Computed values

ZrSnTe4, sheet by GGA-PBEsol → DOS within ~0.2 eV of EF 0.355 states/eV per atom
InGaN2 [P3m1], +1.5% biaxial strain in the (10-10) plane, other dimensions held by r²SCAN → calculated Eg (direct) 0.358 eV [experimental value: In0.5Ga0.5N (alloy, wurtzite, P63mc): band gap = 1.75 eV (film, 295 K, optical absorption)]
CrMnTe2 [Pmma], started as Pmc21 by GGA-PBEsol → calculated energy band gap 0.00 eV
GeBi3SbTe7 [P3m1] by r²SCAN+rVV10 → E_f -0.20 eV atom⁻¹
CrNi4 [I4/m] by PBE+D2 → DOS within ~0.2 eV of EF 1.207 states/eV per atom
Nb2WMoS8 [P-6m2] by rev-vdW-DF2 → mean atomic volume 18.5 Å³/atom
Mg2AsBr [R-3m], -0.5% biaxial strain in the (10-10) plane by GGA-PBE → c 19.63 Å, density 3.636 g/cm3, mean nearest-neighbour distance 2.750 Å, shortest As–neighbor distance in the first coordination shell 2.644 Å, first-shell As bond distance (max.) 2.648 Å, relative change in the (10-10) interplanar spacing 0.537 %
CaLaBi2O6 [Fm-3m], on the lattice of CaLaTi2O6 by r²SCAN (remark: doubtful) → DOS within ~0.2 eV of EF 0.519 states/eV per atom
Ru2Ga3 [P63/mmc] by GGA-PBEsol → DOS within ~0.2 eV of EF 0.492 states/eV per atom, C11 151.0 GPa, C12 151.6 GPa, C13 143.1 GPa, C33 224.7 GPa, C44 136.9 GPa
hexagonal WO3 [P6/mmm] by GGA-PBE → average electron effective mass 0.26 m_e [experimental value: WO3 (P21/c): electron mass = 0.9 m_e (298 K, approximate value)]
Sr2MnS4 [I4/mmm] by GGA-PBEsol → E_f -1.38 eV atom⁻¹
MgZnO2 [Pmn21], -0.5% biaxial strain in the (001) plane by SevenNet-l3i5 (machine-learned potential) → mean atomic volume 12.8 Å³/atom